First-principles data

Within DFT (PBE), rhombohedral ZrMoC2 (R-3m) (-1.2% [0001] uniaxial strain) is found to have a mean atomic volume of 11.4 Å³ per atom.
Within RPBE, trigonal TiWC (P3m1) is found to have a near-Fermi-level density of states (DOS, window half-width ≈ 0.2 eV) of 0.316 states/eV per atom and a mean magnitude of the group velocity on the Fermi surface of 2.210 10⁵ m/s.
rhombohedral Y2AlGaO6 (R3) was studied in MACE-MPA-0 (machine-learned potential), where its mean atomic volume equals 12.1 Å³ per atom.
Within DFT (PBE), hexagonal AgBSi (P63/mmc) is found to have a mean atomic volume of 14.5 Å³ per atom.
Within revPBE, orthorhombic ZnSnPAs (I212121) (+1.5% [001] uniaxial strain) is found to have a theoretical E_g (direct) of 0.387 eV.
Within PET-OMat-S (machine-learned potential), cubic PbGe (F-43m) is found to have a mean atomic volume of 33.5 Å³ per atom.
Within PET-OMat-S (machine-learned potential), Ag2PdO2 (Immm) (at 4 GPa) is found to have a mean atomic volume of 13.6 Å³ per atom. In the lab, Ag2PdO2 (Immm) at ambient pressure shows a volume of 13.56 Å³/atom (diffraction).
monoclinic hafnium(IV) silicate (HfSiO4) (Pc) was studied in SevenNet-l3i5 (machine-learned potential), where its mean atomic volume equals 10.0 Å³ per atom. In experiments on HfSiO4 (I41/amd), the volume is 10.73 Å³/atom (diffraction).
Na3AsSe4 (P-421c) was studied in HSE06@PBE, where its theoretical energy band gap equals 1.36 eV.
Within MACE-MPA-0+D3(BJ) (machine-learned potential), monoclinic Sn4Se5S3 (Cm) is found to have a mean atomic volume of 24.3 Å³ per atom.
Within MACE-MPA-0 (machine-learned potential), monoclinic LuYTa2O8 (C2) (remark: without LO-TO splitting) is found to have an ω_max(Γ) of 789 cm-1.
Within DFT (r2SCAN), WC-type MoN (P-6m2) is found to have a lowest zone-center optical phonon frequency (negative if imaginary) of 493.3 cm-1.
tetragonal lithium zinc orthophosphate (LiZnPO4) (I-4) was studied in LDA+U, where its electron effective mass m* equals 0.53 mₑ.
Within DFT-LDA, tetragonal LaBiAl2O6 (P42/mcm) is found to have an energy difference ΔE with respect to the I-42m ordered configuration of 2.359 meV atom⁻¹.
Within DFT (PBE), monoclinic Sc3InN4 (C2/m) (at 6 gigapascals) (remark: without LO-TO splitting) is found to have an ω_max(Γ) of 618 cm-1.
orthorhombic BeZnO2 (Pmn21) ((001) biaxial strain, ε = -2%) was studied in DFT (PBE), where its mean atomic volume equals 9.1 Å³ per atom.
triclinic TiGeSi2N4O2 (P1) (+1% [010] uniaxial strain) was studied in DFT (PBEsol), where its energy difference ΔE with respect to the unstrained lattice equals 0.507 meV atom⁻¹ and its uniaxial stress (tension positive) equals 1.403 GPa.
tetragonal NiCu3Al4 (P4/mmm) was studied in PET-OMat-S (machine-learned potential), where its mean atomic volume equals 12.9 Å³ per atom.
tetragonal Tl3GeF7 (P4/mbm) ((001) biaxial strain, ε = +0.8%) was studied in SCAN, where its theoretical E_g (direct) equals 3.876 eV.
α-aluminum trihydride ((10-10) biaxial strain, ε = -1.5%) was studied in PET-OMAD-S (machine-learned potential), where its energy difference ΔE with respect to the unstrained lattice equals 1.118 meV atom⁻¹ and its mean in-plane normal stress in the tension-positive convention equals -1.624 GPa.
Within DFT (PBE), monoclinic Pt3NiSi4 (Pm) ((001) biaxial strain, ε = -1%) is found to have a longest Ni bond length in the first coordination shell of 2.887 angstrom and a lattice strain Δd/d_0 of the (001) planes of 1.036 %.
Within DFT (PBE), monoclinic Ga2PAs (Cm) is found to have a theoretical energy band gap of 0.81 eV. When Ga2PAs (alloy, F-43m) is measured, the band gap is 2.0 eV (300 K).
rhombohedral Ta5Al2C3 (R-3m) ((0001) biaxial strain, ε = +1%) was studied in MACE-MPA-0 (machine-learned potential), where its mean atomic volume equals 13.8 Å³ per atom.
orthorhombic Ag5PS4Cl2 (Amm2) ((010) plane strained biaxially by +1.6%, remaining dimensions unchanged) was studied in DFT (PBE), where its theoretical E_g (direct) equals 1.598 eV.
full-Heusler NbFe2Al (Fm-3m) (-0.75% biaxial strain in the (001) plane) was studied in DFT (PBE), where its theoretical density equals 7.537 g/cc, its average nearest-neighbor distance ⟨d_NN⟩ equals 2.549 angstrom, its minimum first-shell distance around Al equals 2.549 angstrom, its longest Al bond length in the first coordination shell equals 2.549 angstrom and its lattice strain Δd/d_0 of the (001) planes equals 0.504 %.
Within DFT (r2SCAN), orthorhombic Sc3AlGaN5 (Imm2) is found to have a mean atomic volume of 10.4 Å³ per atom.
orthorhombic TaW (Cmmm) (-4.5% [010] uniaxial strain, lateral dimensions fixed) was studied in PBEsol+SOC, where its near-Fermi-level density of states (DOS, window half-width ≈ 0.2 eV) equals 0.678 states/eV per atom and its mean magnitude of the group velocity on the Fermi surface equals 6.798 10⁵ m/s.
Within GW (G₀W₀@PBE), monoclinic Sn2GeSiO8 (Pm) is found to have a theoretical energy band gap of 2.82 eV.
Within EAM (force field), Ni (Cmcm) is found to have a mean atomic volume of 11.4 Å³ per atom. Experiment gives Ni (Fm-3m) a volume of 10.94 Å³/atom (293 K, diffraction).
tetragonal Mn5B2Si (I4/mcm) was studied in DFT (r2SCAN), where its theoretical density equals 6.640 g/cc, its average nearest-neighbor distance ⟨d_NN⟩ equals 2.128 angstrom, its unit cell dimension a equals 5.584 angstrom, its c-axis length equals 10.41 angstrom and its first-shell ⟨d⟩ at the Mn site equals 2.320 angstrom. In experiments on it, a = 5.61, c = 10.44 Å (Cr5B3 type).
InGa3PAs3 (Pm) was studied in AM05 (remark: doubtful: the gap is so narrow that the bands may be crossed or inverted), where its theoretical E_g (direct) equals 0.141 eV.
monoclinic SnGe4Pb (P21) was studied in DFT (PBEsol), where its heat of formation equals 0.13 eV/atom.